DFT results

monoclinic Ag2In2Te3Se (C2) by r²SCAN and r²SCAN+rVV10 → static dielectric constant 12.1
PbFCl-type NdOCl by DFT-r2SCAN → static dielectric constant 13.6 [observed: NdOCl (P4/nmm): static permittivity 11.7 (nanostructure, along c)]
trigonal CaMg2AsP (P3m1) by DFT-r2SCAN → static dielectric constant 13.7
cubic Cs2CrF6 (Fm-3m) by r²SCAN+U and HSE06 → static dielectric constant 5.2
Cs3AuO (P63/mmc) by r²SCAN and r²SCAN+rVV10 → static dielectric constant 9.9
Ba3SrF8 (I4/mmm) by DFT-r2SCAN → static dielectric constant 7.5
monoclinic RbAuI3 (C2/m) by r²SCAN and r²SCAN+rVV10 → static dielectric constant 13.5
CeH2CP2O6 (C2/m) by r²SCAN+U → static dielectric constant 10.0
trigonal Ca3Te2S (P-3m1) by r²SCAN and r²SCAN+rVV10 → static dielectric constant 11.5
rhombohedral AlNb3(AsO4)6 (R3) by DFT-r2SCAN → static dielectric constant 12.1
monoclinic Cd5(BO3)3Cl (Cm) by DFT-r2SCAN → static dielectric constant 13.9
monoclinic SrCaCuO3 (C2/m) by r²SCAN and HSE06 → static dielectric constant 12.1